formula & symmetry & system & functional & remark & result & lab value \\
\hline
ordered Ga0.125Al0.875N & Amm2 & neutral gallium antisite on the aluminum site (Ga_{Al}) (site 5 of 5), 64 atoms per supercell & HSE & - & computed width of the largest electronic gap close to EF 4.285 eV; computed energy gap between occupied and unoccupied states 4.285 eV & - \\
AgCNS & Pnnm & substitutional selenium impurity at the nitrogen site (Se_{N}), substituted fraction x = 1/8 & DD-RSH-CAM & - & computed width of the largest electronic gap close to EF 3.436 eV; computed energy gap between occupied and unoccupied states 3.436 eV; total spin magnetic moment of the cell 1 Bohr magnetons; max. atomic spin moment ms 0.403 Bohr magnetons & AgCNS (C2/c): band gap 3.4 eV (powder, nanostructure, diffuse reflectance) \\
rhombohedral LaAlO3 & - & substitutional scandium impurity at the lanthanum site (Sc_{La}), substituted fraction x = 1/8 & revPBE0+SOC & - & computed width of the largest electronic gap close to EF 6.400 eV; computed energy gap between occupied and unoccupied states 6.400 eV & undoped LaAlO3 (R-3c): band gap 5.6 eV (single crystal, optical measurement) \\
wurtzite MgSe & P63mc & - & PBE0 & - & computed width of the largest electronic gap close to EF 4.262 eV; computed energy gap between occupied and unoccupied states 4.262 eV & MgSe (zinc blende, F-43m): band gap 4.05 eV (300 K) \\
TlHSnF6 & P1 & Nb substituting for Sn, 1 in 4 & HSE & - & computed width of the largest electronic gap close to EF 2.946 eV; computed energy gap between occupied and unoccupied states 2.225 eV; total spin magnetic moment of the cell 1 Bohr magnetons; max. atomic spin moment ms 0.808 Bohr magnetons & - \\
Mg3Cd2Zn3S8 & Pm & - & DFT-LDA & - & computed width of the largest electronic gap close to EF 1.788 eV; computed energy gap between occupied and unoccupied states 1.788 eV & - \\
Fr2ScTlBr6 & Fm-3m & neutral scandium antisite on the bromine site (Sc_{Br}), 30 atoms per supercell & HSE & - & computed width of the largest electronic gap close to EF 2.179 eV; computed energy gap between occupied and unoccupied states 0.813 eV; total spin magnetic moment of the cell 4 Bohr magnetons; max. atomic spin moment ms 1.083 Bohr magnetons & - \\
AlB4N5 & Imm2 & - & HSE & - & computed width of the largest electronic gap close to EF 4.641 eV; computed energy gap between occupied and unoccupied states 4.641 eV & - \\
TlSe-type In0.5Ga0.5Te & - & - & r²SCAN0 & - & computed width of the largest electronic gap close to EF 0.969 eV; computed energy gap between occupied and unoccupied states 0.969 eV & - \\
SrCl4 & P-1 & - & HSE & - & computed width of the largest electronic gap close to EF 4.114 eV; computed energy gap between occupied and unoccupied states 4.114 eV & - \\
Al2SiS & I-42d & substitutional selenium impurity at the sulfur site (Se_{S}), Se doping level: 25% & DD-r²SCANH & - & computed width of the largest electronic gap close to EF 1.918 eV; computed energy gap between occupied and unoccupied states 1.918 eV & - \\
Mg2Zn3SSe4 & R3m & - & DD-r²SCANH & - & computed width of the largest electronic gap close to EF 3.317 eV; computed energy gap between occupied and unoccupied states 3.317 eV & - \\
ordered In0.125Al0.875N & Pm & substitutional phosphorus impurity at the nitrogen site (P_{N}) (site 2 of 8), substituted fraction x = 1/16 & DFT-LDA & - & computed width of the largest electronic gap close to EF 1.923 eV; computed energy gap between occupied and unoccupied states 1.923 eV & - \\
InAl3As3Sb & Pm & neutral As vacancy (next to 4 Al), 32-atom cell & GGA-PBEsol & doubtful: the moment doesn't fit the electron count, so bands are partly filled on this k-mesh & computed width of the largest electronic gap close to EF 0.224 eV; computed energy gap between occupied and unoccupied states 0.000 eV & - \\
Ba2Sc2O5 & Ima2 & neutral missing oxygen atom (V_{O}) (6-fold site), 36 atoms per supercell & HSE & - & computed width of the largest electronic gap close to EF 2.239 eV; computed energy gap between occupied and unoccupied states 0.474 eV; total spin magnetic moment of the cell 2 Bohr magnetons; max. atomic spin moment ms 0.033 Bohr magnetons & - \\
Cd2Zn2S3Te & Pm & neutral missing sulfur atom (V_{S}) (site 1 of 3), 32 atoms per supercell & HSE12 & - & computed width of the largest electronic gap close to EF 2.486 eV; computed energy gap between occupied and unoccupied states 2.486 eV & - \\
Ca5MnP4 & Cm & neutral manganese antisite on the calcium site (Mn_{Ca}) (site 3 of 5), 30 atoms per supercell & B1WC & not the ground state & computed width of the largest electronic gap close to EF 1.392 eV; computed energy gap between occupied and unoccupied states 1.392 eV; total spin magnetic moment of the cell 20 Bohr magnetons; max. atomic spin moment ms 4.443 Bohr magnetons & - \\
KNbO3 & Pm & substitutional arsenic impurity at the niobium site (As_{Nb}), substituted fraction x = 1/6 & sX-LDA & - & computed width of the largest electronic gap close to EF 3.164 eV; computed energy gap between occupied and unoccupied states 3.164 eV & - \\
ordered BaSe1.5S0.5 & P1 & substitutional arsenic impurity at the selenium site (As_{Se}) (site 2 of 3), substituted fraction x = 1/18 & HSE & - & computed width of the largest electronic gap close to EF 1.073 eV; computed energy gap between occupied and unoccupied states 1.073 eV; total spin magnetic moment of the cell 1 Bohr magnetons; max. atomic spin moment ms 0.297 Bohr magnetons & - \\
scheelite-type YVO4 & - & substitutional lanthanum impurity at the vanadium site (La_{V}), substituted fraction x = 1/4 & HSE & doubtful & computed width of the largest electronic gap close to EF 2.409 eV & undoped YVO4 (I41/amd): optical gap 4.0 eV (absorption edge, approximate) \\
CdZn5O6 & P31m & neutral cadmium antisite on the zinc site (Cd_{Zn}) (site 2 of 2), 36 atoms per supercell & HSE & - & computed width of the largest electronic gap close to EF 2.027 eV; computed energy gap between occupied and unoccupied states 2.027 eV & - \\
Cs2SrPb2Se4 & C2/m & - & HSE & - & computed width of the largest electronic gap close to EF 1.741 eV; computed energy gap between occupied and unoccupied states 1.741 eV & - \\
K3TaSeTe3 & R3m & neutral tellurium antisite on the tantalum site (Te_{Ta}), 32 atoms per supercell & HSE & - & computed width of the largest electronic gap close to EF 0.985 eV; total spin magnetic moment of the cell 1 Bohr magnetons; max. atomic spin moment ms 0.189 Bohr magnetons & - \\
CaMnF6 & R-3 & - & mBEEF & - & computed width of the largest electronic gap close to EF 3.691 eV; computed energy gap between occupied and unoccupied states 3.691 eV & - \\
half-Heusler TiPtGe & F-43m & Mo substituting for Ti, 1 in 8 & HSE & doubtful & computed width of the largest electronic gap close to EF 0.662 eV & - \\
ordered Sn0.75Ge0.25O2 & C222 & neutral missing oxygen atom (V_{O}) (site 2 of 3), 36 atoms per supercell & HISS & - & computed width of the largest electronic gap close to EF 2.480 eV; computed energy gap between occupied and unoccupied states 2.480 eV & - \\
MgCd2ZnO4 & P2/m & - & DFT-LDA & - & computed width of the largest electronic gap close to EF 0.348 eV; computed energy gap between occupied and unoccupied states 0.348 eV & - \\
In2Ga3Al3As8 & R3m & - & HSE & - & computed width of the largest electronic gap close to EF 1.081 eV; computed energy gap between occupied and unoccupied states 1.081 eV & - \\
ordered PtS0.5Se0.5 & P-4m2 & substitutional oxygen impurity at the sulfur site (O_{S}), substituted fraction x = 1/8 & DD-PBE0 & - & computed width of the largest electronic gap close to EF 0.603 eV; computed energy gap between occupied and unoccupied states 0.603 eV & - \\
GaAl2BAs4 & Pmm2 & neutral arsenic antisite on the aluminum site (As_{Al}), 64 atoms per supercell & HSE & - & computed width of the largest electronic gap close to EF 0.736 eV; total spin magnetic moment of the cell 0.000 Bohr magnetons; max. atomic spin moment ms 0.000 Bohr magnetons & - \\
Ga2SiO5 & Cmcm & substitutional nickel impurity at the gallium site (Ni_{Ga}), Ni doping level: 25% & HSE & doubtful & computed width of the largest electronic gap close to EF 1.900 eV & - \\
calcium titanate-type MgAl2O4 & - & substitutional platinum impurity at the magnesium site (Pt_{Mg}), substituted fraction x = 1/6 & HSE & - & computed width of the largest electronic gap close to EF 3.888 eV; computed energy gap between occupied and unoccupied states 3.888 eV & - \\